First-principles data

According to r²SCAN, MnMoP2 (manganese molybdenum phosphide) (space group P63/mmc) (remark: doubtful) has a softest optical mode frequency at q = 0 (negative if unstable) of 125.6 1/cm.

According to HSE12+SOC, BiSe2 (space group P-1) (at 4 GPa) has a theoretical E_g of 0.34 eV.

At the HSE06 level, AgPO3 (space group R-3) shows a theoretical minimum direct energy gap of 2.881 eV.

In experiments on unstrained NbS (P-6m2), the volume is 15.55 Å³/atom (diffraction). At the r²SCAN level, niobium monosulfide (NbS) (space group P-6m2) (+1.5% uniaxial strain along [1-100]) shows a V/N of 15.7 Å3/atom.

In the lab, Cu2GeSe3 (Cc) shows a formation enthalpy of -170 kJ/mol (at 298 K, by electromotive force measurements). At the PET-OMat-S (machine-learned potential) level, copper germanium selenide (Cu2GeSe3) (space group Cmc21) shows a ΔH_f of -0.24 eV/atom.

At the GGA-PBEsol level, MgAu4P2 (magnesium gold phosphide) (space group P42/mnm) shows a ΔH_f of -0.07 eV/atom.

At the r²SCAN level, Ta2RuPt (space group Cmmm) shows a ΔH_f of -0.52 eV/atom.

At the r2SCAN+rVV10 level, intermetallic Ti2RuNi2Pt5 (space group P4/mmm) shows a V/N of 14.1 Å3/atom.

At the GLLB-SC level, GeSi5 (space group P-3m1) (+2% uniaxial strain along [0001], other dimensions held) shows an electron effective mass m* of 0.28 m₀.

According to rVV10, C6H6S6 (space group P21/c) (at 4.5 GPa) has an electron effective mass m* of 1.32 m₀.

According to r²SCAN, Mn5CuGe2 (manganese copper germanide) (space group Amm2) (-3% uniaxial strain along [010], other dimensions held) has a mean nearest-neighbour distance of 2.590 angstrom, a shortest Ge–neighbor distance in the first coordination shell of 2.586 angstrom and a maximum first-shell Ge–neighbour separation r_max of 2.686 angstrom.

Measurements on unstrained NbO (Pm-3m) find a band gap of 0 eV (a metal, no gap). According to r²SCAN, niobium monoxide (NbO) (space group Pm-3m) (-1.5% uniaxial strain along [111]) has a theoretical E_g of 0.00 eV.

At the GGA-PBEsol level, Mg2MnCdSeTe3 (space group Pm) (remark: not the ground state) shows a net spin moment of 0.62 μB per atom.

According to GGA-PBEsol, intermetallic Ni6CuAgGa4 (space group I4/mmm) has a density of states within about 0.4 eV of the Fermi energy of 0.506 states/eV per atom.

According to HSE06, intermetallic HfWAg (space group P4/nmm) has a ΔH_f of -0.01 eV/atom.

According to mTASK, C14H4S12 (space group P21) has a theoretical minimum direct energy gap of 2.251 eV.

According to r²SCAN, Cs2CaZn2S4 (cesium calcium zinc sulfide) (space group C2/m) (on the lattice of Cs2CaCd2S4) has a θ_D from elastic constants of 203.5 K.

At the GGA-PBEsol level, ZnIrF6 (zinc iridium fluoride) (space group R-3) shows a softest optical mode frequency at q = 0 (negative if unstable) of 124.9 1/cm.

In the lab, C17H10FN3O2 (P-1) at ambient pressure shows a volume of 10.26 Å³/atom (293 K, diffraction). According to HSE06+D3(BJ), C17H10FN3O2 (space group P-1) (at 4.5 GPa) (remark: doubtful: the cell isn't fully relaxed) has a V/N of 8.1 Å3/atom.

According to LDA, Sr2ScNbO6 (strontium scandium niobium oxide) (space group Fm-3m) has a theoretical minimum direct energy gap of 2.803 eV.

According to r2SCAN+rVV10, Sn2GeTe6 (space group P-3m1) has a theoretical density of 6.599 g/cm^3, a mean nearest-neighbour distance of 2.968 angstrom, a cell parameter a of 4.225 angstrom, a c of 17.51 angstrom and an average distance from the Te site to its 3 nearest neighbors of 2.977 angstrom.

At the GGA-PBEsol level, intermetallic Ir2PtCu (space group P4/mmm) shows a density of states within about 0.2 eV of the Fermi energy of 1.094 states/eV per atom, a mean Fermi velocity ⟨v_F⟩ of 3.842 10⁵ m/s, a modulus of rigidity (Hill average) of 123.4 GPa, an isotropic Young's modulus in the Voigt–Reuss–Hill (VRH) scheme of 324.4 GPa, an elastic constant C11 of 476.5 GPa and an elastic constant C12 of 187.8 GPa.

According to r²SCAN, PtPdNi2SiGe3 (space group Pm) (-1.6% uniaxial strain along [001]) has a cell parameter a of 5.533 angstrom, a cell length b of 3.536 angstrom, a c of 5.888 angstrom, a theoretical density of 9.585 g/cm^3, a mean nearest-neighbour distance of 2.366 angstrom and a shortest Ge–neighbor distance in the first coordination shell of 2.318 angstrom.

According to r²SCAN, Ag2MgSiS2Se2 (space group C2) has a V/N of 23.2 Å3/atom.